First-principles data

1. CuAu-type CuInSe2: r²SCAN+rVV10 (remark: doubtful) elastic stiffness coefficient c44 29.33 GPa, Poisson's ratio (Hill) 0.352, aggregate compressional wave velocity VP 4.003 km s⁻¹, isotropic aggregate VS 1.914 km s⁻¹, θD from the mean sound velocity 221.4 K [expt.: CuInSe2 (I-42d): Poisson's ratio = 0.35 (polycrystal, 295 K, from pulse-echo speeds of sound), longitudinal speed of sound = 4.143 km/s (polycrystal, 295 K, ultrasonic pulse-echo); CuInSe2 (chalcopyrite, I-42d): Debye temperature = 221.9 K; CuInSe2 (diamond-like, I-42d): transverse speed of sound = 2.1 km/s (literature experiment)]
2. InGaS3 in R3c: PBE+D3 elastic stiffness coefficient c44 9.62 GPa, Poisson's ratio (Hill) 0.392, aggregate compressional wave velocity VP 4.672 km s⁻¹, isotropic aggregate VS 1.968 km s⁻¹, θD from the mean sound velocity 242.4 K
3. Fe2Co3Ni3 in P-4m2, tetragonal: EAM (force field) elastic stiffness coefficient c44 107.3 GPa, Poisson's ratio (Hill) 0.333
4. Si5CGe4 in R3m, rhombohedral: PET-OMAD-S (machine-learned potential) elastic stiffness coefficient c44 44.48 GPa
5. Cd2Hg2TeSe3 in P3m1, trigonal: Stillinger-Weber (force field) elastic stiffness coefficient c44 20.19 GPa, largest normal-mode wavenumber at the simulation cell's Brillouin-zone center 242.4 cm-1, mixing energy relative to CdHgTe2 and CdHgSe2 in the P3m1 structure 6.460 meV per atom
6. KNaGa2Te4 in I422, tetragonal: PET-OMAD-S+D3(BJ) (machine-learned potential) elastic stiffness coefficient c44 20.72 GPa, largest normal-mode wavenumber at the simulation cell's Brillouin-zone center 222.5 cm-1, Poisson's ratio (Hill) 0.204, aggregate compressional wave velocity VP 3.149 km s⁻¹, isotropic aggregate VS 1.920 km s⁻¹, θD from the mean sound velocity 210.9 K
7. MgGeP2 in I-42d: PET-OMat-S (machine-learned potential) elastic stiffness coefficient c44 45.63 GPa, Poisson's ratio (Hill) 0.276, aggregate compressional wave velocity VP 6.066 km s⁻¹, isotropic aggregate VS 3.376 km s⁻¹, θD from the mean sound velocity 396.0 K
8. chalcopyrite MgSiP2: r2SCAN meta-GGA elastic stiffness coefficient c44 57.47 GPa, Poisson's ratio (Hill) 0.293, aggregate compressional wave velocity VP 7.580 km s⁻¹, isotropic aggregate VS 4.101 km s⁻¹, θD from the mean sound velocity 495.7 K
9. ZrNbCN in P3m1, trigonal: PET-OMAD-S (machine-learned potential) elastic stiffness coefficient c44 121.7 GPa, Poisson's ratio (Hill) 0.259, aggregate compressional wave velocity VP 7.607 km s⁻¹, isotropic aggregate VS 4.340 km s⁻¹, θD from the mean sound velocity 638.5 K
10. Hg2SSe in P63mc, hexagonal: GGA-PBE (remark: doubtful) elastic stiffness coefficient c44 11.90 GPa, Poisson's ratio (Hill) 0.366, aggregate compressional wave velocity VP 2.959 km s⁻¹, isotropic aggregate VS 1.360 km s⁻¹, θD from the mean sound velocity 148.7 K
11. CdHgSeTe in P3m1: Stillinger-Weber (force field) elastic stiffness coefficient c44 17.77 GPa, Poisson's ratio (Hill) 0.317, aggregate compressional wave velocity VP 3.226 km s⁻¹, isotropic aggregate VS 1.671 km s⁻¹, θD from the mean sound velocity 177.5 K
12. Mg4SnSi3N8 in R3m: GGA-PBE elastic stiffness coefficient c44 52.15 GPa, largest normal-mode wavenumber at the simulation cell's Brillouin-zone center 969.6 cm-1, mixing energy relative to MgSnN2 and MgSiN2 in the R3m structure 16.78 meV per atom, Poisson's ratio (Hill) 0.282, aggregate compressional wave velocity VP 7.935 km s⁻¹, isotropic aggregate VS 4.373 km s⁻¹
13. ScInN2 in R-3m, rhombohedral: PET-OMat-S (machine-learned potential) elastic stiffness coefficient c44 90.97 GPa
14. Al5Ga3B2As10 in R3m, rhombohedral: PET-OMat-S (machine-learned potential) elastic stiffness coefficient c44 38.47 GPa, largest normal-mode wavenumber at the simulation cell's Brillouin-zone center 617.8 cm-1
15. Cd2Zn3S4Se in R3m, rhombohedral: PET-OMat-S (machine-learned potential) elastic stiffness coefficient c44 21.62 GPa, Poisson's ratio (Hill) 0.316
16. LaYSi in I4/mmm, tetragonal: PET-MAD-S 1.6 (machine-learned potential) elastic stiffness coefficient c44 21.87 GPa